Calculated properties

Formula & Symmetry & Method & Result & experimental value \\
\hline
tetragonal CsO$_{2}$ & - & revPBE & formation energy -0.8 eV/atom & formation enthalpy = -295 kJ/mol (CaC2 type) \\
Heusler Co$_{2}$FeGe & - & RPBE & lattice constant a 5.794 Å & a = 5.738 Å \\
hcp Ru & P63/mmc & revTPSS & isotropic shear modulus 220 GPa; isotropic Young's modulus 545 GPa; isotropic Poisson's ratio 0.240; elastic constant C11 636 GPa; elastic constant C12 206 GPa; elastic constant C13 188 GPa & shear modulus = 172 GPa, Young's modulus = 412 GPa (approximate), Poisson's ratio = 0.25 (hcp, 298 K, annealed), C11 = 563 GPa (hexagonal, single crystal, 298 K), C12 = 187.8 GPa (hcp, single crystal, 298 K, adiabatic), C13 = 168 GPa (hcp, 300 K) \\
Ca$_{2}$N & R-3m, #166 & PBE0 & isotropic shear modulus 15.6 GPa; isotropic Young's modulus 41.0 GPa; isotropic Poisson's ratio 0.312; elastic constant C11 108 GPa; elastic constant C12 30.4 GPa; elastic constant C13 4.7 GPa & - \\